DFT (PBEsol) predicts that Sc3GaP4 (space group Cm) (remark: without LO-TO splitting) has a highest Γ-point phonon frequency of 344 1/cm. PET-OMat-S (machine-learned potential) predicts that Li4TaIr3O8 (space group R-3m) (remark: without LO-TO splitting) has a highest Γ-point phonon frequency of 494 1/cm. DFT (PBEsol) predicts that Ti2HfCN2 (space group P3m1) (remark: without LO-TO splitting) has a highest Γ-point phonon frequency of 648 1/cm. SevenNet-0 (machine-learned potential) gives cobalt(II) oxide (space group P42/mmc) (remark: without LO-TO splitting) a highest Γ-point phonon frequency of 254 1/cm. Experiment gives CoO (Fm-3m) a highest zone-centre phonon of 335.2 cm⁻¹ (295 K, infrared reflectivity). MACE-MPA-0 (machine-learned potential) predicts that molybdenum phosphide (space group I41md) (on the lattice of TaP) (remark: without LO-TO splitting) has a highest Γ-point phonon frequency of 281 1/cm. In experiments on unstrained MoP (P-6m2), the highest zone-centre phonon is 409 cm⁻¹ (single crystal, Raman at room temperature). rigid-ion Morse (force field) gives Sr2ZrSnO6 (space group P4mm) (remark: without LO-TO splitting) a highest Γ-point phonon frequency of 918 1/cm. Stillinger-Weber (force field) gives ordered Hg0.25Zn0.75S (space group P-4m2) (remark: without LO-TO splitting) a highest Γ-point phonon frequency of 459 1/cm. DFT (PBEsol) predicts that CdInAlO4 (space group R3m) (+1.5% biaxial strain in the (0001) plane) (remark: without LO-TO splitting) has a highest Γ-point phonon frequency of 681 1/cm. r2SCAN+rVV10 predicts that α-calcium fluoride (remark: without LO-TO splitting) has a highest Γ-point phonon frequency of 337 1/cm. Experimentally, CaF2 (Fm-3m) has a highest zone-centre phonon of 323 cm⁻¹ (fluorite, single crystal, 300 K, Raman spectroscopy). spline MEAM (force field) gives titanium (space group P6/mmm) (remark: without LO-TO splitting) a highest Γ-point phonon frequency of 212 1/cm. SevenNet-l3i5 (machine-learned potential) gives ordered Sn0.5Si0.5O2 (space group F-43m) (remark: without LO-TO splitting) a highest Γ-point phonon frequency of 1042 1/cm. DFT-LDA gives SnMgS2 (space group P4/mmm) (remark: without LO-TO splitting) a highest Γ-point phonon frequency of 191 1/cm.